Calculations on the (100) Ba4CaF10 surface in I4/m (slab thickness = 9.5 Å) with HISS+SOC (remark: doubtful: it includes the strain energy of another functional's geometry) yield a surface formation energy of 0.93 J/m2.
With WC, we obtain for the (11-20) BaVF6 surface in R-3 (slab thickness = 7.4 Å) a total magnetic moment per atom of 0.12 μ_B/atom.
With PBEsol, we obtain for ZrTiFe2 in P4/mmm an electronic DOS in a window of about ±0.2 eV centered on the Fermi energy of 0.448 states/eV per atom, an average Fermi velocity of 2.826 10⁵ m/s, an isotropic shear modulus μ (Hill approximation) of 73.73 GPa, a VRH-averaged elastic modulus E of 195.6 GPa, a single-crystal elastic constant C11 of 341.8 GPa and a single-crystal elastic constant C12 of 99.59 GPa.
Calculations on the (100) surface of MoNi4 in I4/m (5.7 Å film) with r²SCAN yield a calculated band gap Eg of 0.00 eV. Measurements on bulk MoNi4 (I4/m) find a band gap of 0 eV (metallic, no gap).